DFT results

orthorhombic Cu$_{3}$Co$_{5}$ [Pmm2, #25], on the lattice of Rh3Co5 by DFT-PBEsol -> calculated band gap 0.00 eV
rhombohedral CsBiCl$_{6}$ [R-3m, #166] by HSEsol -> calculated band gap 1.81 eV
LaNbO4 [I41/amd] by DFT-HSE06 -> calculated band gap 5.74 eV; vs lab value: LaNbO4 (monoclinic fergusonite, C2/c): band gap 4.35 eV (powder, UV-vis diffuse reflectance)
monoclinic lithium orthoniobate [C2/m, #12] by QSGW -> calculated band gap 5.33 eV
tetragonal Ba$_{2}$AgSbO$_{6}$ [I4/m, #87], +1.2% uniaxial strain along [001] by AM05 -> calculated band gap 0.94 eV
hexagonal niobium monosulfide [P-6m2, #187], -1% biaxial strain in the (10-10) plane by DFT-HSE06 -> calculated band gap 0.00 eV
monoclinic NbV$_{7}$B$_{8}$ [C2, #5] by DFT-HSE06 -> calculated band gap 0.00 eV
TlAuSe [Cmcm] by MS2 -> calculated band gap 0.53 eV